DFT (LDA) run on AlYN2 (P3m1, no. 156) finished: formation energy = -1.7 eV/atom
SevenNet-l3i5+D3(BJ) (machine-learned potential) run on ordered PbSi0.5Ge0.5O4 (Pm, no. 6) finished: lowest optical phonon at the zone centre (negative if imaginary) = 77.29 cm⁻¹
rSCAN run on ordered TaAs0.5P0.5 (Imm2, no. 44), (001) plane strained biaxially by -2% finished: volume = 16 Å³/atom
MS2 run on hexagonal VBaSe3, ferromagnetic finished: theoretical band gap = 0.0 eV
HSE06@PBE run on NbTaO5 (P2/m, no. 10), +1.12% [010]/[100] shear strain finished: theoretical smallest direct gap = 4.022 eV
DFT-PBEsol run on lutetium orthotantalate (Cmmm, no. 65) finished: volume = 13 Å³/atom; vs experiment: LuTaO4 (P2/c): volume 11.92 Å³/atom (diffraction)
DFT-PBE run on ordered Hf0.25Zr0.5Ti0.25Si (Pm, no. 6) finished: density of states within about 0.2 eV of the Fermi level = 0.282 states/eV per atom
PBEsol+D3(BJ) run on ordered Mg0.5Zn0.5Se (P3m1, no. 156) finished: hole mass (harmonic mean over directions) = 0.362 m_e, shear modulus (Hill average) = 17.24 GPa, Young's modulus (Hill average) = 46.83 GPa, elastic constant C11 = 77.79 GPa, elastic constant C12 = 45.47 GPa
HSE06@PBE run on Sr2HfZrO6 (Pmna) finished: theoretical smallest direct gap = 5.553 eV
DFT-PBEsol run on Li6CS (P-6m2) (remark: doubtful) finished: volume = 12 Å³/atom
DFT-r2SCAN run on zinc-blende gallium monophosphide, ε_[110] = -2%, uniaxial (remark: without LO-TO splitting) finished: highest zone-center phonon frequency = 370 cm-1; vs experiment: unstrained GaP (zinc blende, F-43m): highest zone-centre phonon 367 cm⁻¹ (Raman spectroscopy)
DFT-PBE run on TiSiC2 (P3m1) finished: theoretical band gap = 1.2 eV